Computed values

crystal; space group; system; theory; result; observed
O6 Pb1 Sn2 Sr1; P4/mmm, no. 123; -; mBJ; calculated band gap 3.2 eV; -
As1 K1 Mg1; P4/nmm, no. 129; +3% equibiaxial strain in (100), other strain components zero; HSE06@PBE; calculated smallest direct gap 1.483 eV; -
CsCl-type TlI; Pm-3m, no. 221; -; rev-vdW-DF2; volume 37 Å³ per atom; volume 36.99 Å³/atom (diffraction)
Nb2 O9 Pb3 Zr1; Pmm2, no. 25; -; SevenNet-l3i5 (machine-learned potential); volume 14 Å³ per atom; -